DFT results

## ordered W0.5Mo0.5O2 (P-6m2, hexagonal)
optB88-vdW results
remark: without LO-TO splitting
highest phonon wavenumber at q = 0 (without LO–TO splitting): 717 1/cm

## ScSi2NbO8 (I-4m2, tetragonal)
DFT (PBE) results
formation enthalpy: -2.89 eV atom⁻¹

## ZnTe2O5 (Pbcn, orthorhombic)
DFT (PBEsol) results
remark: without LO-TO splitting
highest phonon wavenumber at q = 0 (without LO–TO splitting): 778 1/cm

## Ba3HfZr2O9 (Cmmm, orthorhombic)
SevenNet-0 (machine-learned potential) results
mean atomic volume: 15.2 Å³ per atom

## RhCuAl2 (P4mm, tetragonal)
DFT (r2SCAN) results
electronic DOS in a window of about ±0.2 eV centered on the Fermi energy: 0.388 states/eV per atom
Fermi velocity averaged over the Fermi surface: 5.135 10⁵ m/s

## Cu2InGaSe4 (C2, monoclinic)
DFT (PBE) results
lattice parameter along the a axis: 8.166 Å
b-axis lattice constant: 11.55 Å
lattice parameter c: 5.775 Å
crystal density: 5.409 g/cc
mean NN distance: 2.469 Å

## LiC (Immm, orthorhombic), under biaxial strain of +1% in the (010) plane
DFT (PBEsol) results
lowest Γ-point phonon frequency excluding acoustic modes (imaginary reported as negative): 278.4 1/cm
ε_∞ (isotropic average): 3.387
static refractive index n(0) averaged over directions: 1.841

## CuAl2-type Zr2Ni, uniaxial [100] strain of -4.5%
PET-MAD-S 1.6 (machine-learned potential) results
mean atomic volume: 18.4 Å³ per atom
expt.: unstrained Zr2Ni (I4/mcm): volume 18.47 Å³/atom (diffraction)

## Sr2HfSnO6 (I4/m, tetragonal)
DFT (PBE) results
calculated electronic band gap: 4.26 eV

## Cu6InBi (Pmm2, orthorhombic)
PBEsol+D3 results
remark: doubtful: it includes the strain energy of another functional's geometry
formation enthalpy: 0.11 eV atom⁻¹

## TaS2, 2D form
DFT (PBE) results
mean NN distance: 2.483 Å
thickness between the outermost atoms: 3.127 Å
lattice parameter along the a axis: 3.340 Å
⟨d⟩ from the Ta site to its 6 NNs: 2.483 Å

## WSSe (R3m, rhombohedral)
GFN1-xTB (tight binding) results
remark: without LO-TO splitting
highest phonon wavenumber at q = 0 (without LO–TO splitting): 418 1/cm
expt.: WSSe (Janus 2H-type monolayer, P3m1): highest zone-centre phonon 420 cm⁻¹ (monolayer, 298 K, Raman)

## ZrNiGe2Si2 (C2)
PET-OMat-S (machine-learned potential) results
remark: without LO-TO splitting
highest phonon wavenumber at q = 0 (without LO–TO splitting): 388 1/cm

## V2O4Se (C2/m), at 6 GPa
DFT (PBEsol) results
lattice parameter along the a axis: 8.224 Å
b-axis lattice constant: 6.796 Å
lattice parameter c: 5.320 Å
crystal density: 3.459 g/cc
mean NN distance: 1.839 Å

## MgCdZn2O4 (Pm, monoclinic), uniaxial [010] strain of +1.2%
DFT (PBE) results
mean atomic volume: 13.5 Å³ per atom

## HfS2, sheet
DFT (PBEsol) results
CBM depth below vacuum: 5.18 eV